DFT results

* chalcopyrite CuInSe2 (I-42d), -1.5% biaxial strain in the (001) plane: hybrid DFT (HSE06) calculated band gap 0.71 eV; vs experiment: unstrained CuInSe2 (chalcopyrite, I-42d): band gap 1.04 eV (single crystal, 300 K, spectroscopic ellipsometry)
* NbW2MoS8 (Pmm2): DFT (PBEsol) density of states within about 0.4 eV of the Fermi level 0.229 states/eV per atom
* zinc-blende HgSe (F-43m), +4.5% biaxial strain in the (001) plane, other dimensions held: DFT (PBEsol) lowest optical phonon at the zone centre (negative if imaginary) 94.87 cm⁻¹
* HfZr<sub>3</sub>O<sub>8</sub> (I-42m), +0.5% uniaxial strain along [001]: DFT (PBE) mean transverse strain -0.048 %
* CsPbBr<sub>2</sub>I (P4/mmm), +1.6% biaxial strain in the (100) plane, other dimensions held: DFT (PBEsol) mean distance to the nearest neighbour 3.250 Å, shortest distance from Pb to its first shell of neighbours 2.940 Å, longest distance from Pb to its first shell of neighbours 3.192 Å
* Ba4ZrO6 (R-3c): SevenNet-l3i5 (machine-learned potential) energy of formation -2.80 eV/atom
* HfTa<sub>3</sub>O<sub>8</sub> (C2/m): DFT (PBEsol) density of states within about 0.4 eV of the Fermi level 0.435 states/eV per atom
* B2 PdAl: DFT (r2SCAN) bulk modulus 173 GPa
* Sc<sub>2</sub>Ga<sub>2</sub>SbN<sub>5</sub> (I-4m2), on the lattice of Sc2Ga2AlN5: DFT (PBEsol) density of states at the Fermi level 0.392 states/eV per atom
* Ca<sub>2</sub>Co<sub>3</sub>As<sub>4</sub> (I4/mmm): DFT (PBE) calculated gap between filled and empty bands at the mesh's k-points, which can be wider than the band gap (0 if under 0.1 eV) 0.00 eV
* CuSb<sub>2</sub>Au (Cmmm): MS2 density of states within about 0.2 eV of the Fermi level 0.392 states/eV per atom
* zinc-blende SiGe: HSEsol calculated smallest direct gap 2.438 eV
* nickel: DFT (PBE) net moment 0.63 μB/atom; vs experiment: saturation moment per atom 0.6 μB (bulk)
* InAlSn4P2 (P-6m2): SevenNet-0 (machine-learned potential) volume 25.1 Å³/atom
* GaAlN<sub>2</sub> (P3m1), -2.4% biaxial strain in the (0001) plane, other dimensions held: DFT (r2SCAN) calculated band gap 3.63 eV
* Sc<sub>3</sub>Al<sub>2</sub>InN<sub>6</sub> (P31m), on the lattice of Ga3Al2InN6: rev-vdW-DF2 hole mass (harmonic mean over directions) 1.813 m_e
* In8TeSSe6 (R3m), -1% biaxial strain in the (0001) plane: PET-OMat-S+D3(BJ) (machine-learned potential) volume 29.4 Å³/atom
* TiMo<sub>3</sub>N<sub>4</sub> (P-6m2), +0.8% uniaxial strain along [11-20]: DFT (PBEsol) density of states within about 0.2 eV of the Fermi level 0.448 states/eV per atom, energy relative to the unstrained cell 0.960 meV/atom, uniaxial stress, positive in tension 4.038 GPa
* 24R-carborundum: PET-MAD-S 1.6 (machine-learned potential) volume 10.3 Å³/atom; vs experiment: volume 10.37 Å³/atom (24-layer polytype, diffraction)
* MgCd3ZnTe5 (Cm), -1% biaxial strain in the (001) plane: DFT (r2SCAN) mean electron mass 0.12 m_e
* Sr<sub>2</sub>ScNbO<sub>6</sub> (I4/mmm): DFT (PBE) (remark: doubtful) hole mass (harmonic mean over directions) 1.315 m_e
* Al<sub>4</sub>PAs<sub>2</sub>Sb (Amm2): SevenNet-l3i5+D3(BJ) (machine-learned potential) elastic Debye temperature 322.1 K
* manganous iodide, two-dimensional structure, +2% uniaxial strain along a shortest lattice vector: DFT (PBE) ionization energy 5.39 eV
* FeB3N4 (P-6m2), at 1 GPa: PBE+D3(BJ) lattice constant a 2.687 Å, lattice constant c 12.61 Å, density 3.039 g/cm³, mean distance to the nearest neighbour 1.552 Å, shortest distance from Fe to its first shell of neighbours 1.552 Å, longest distance from Fe to its first shell of neighbours 1.552 Å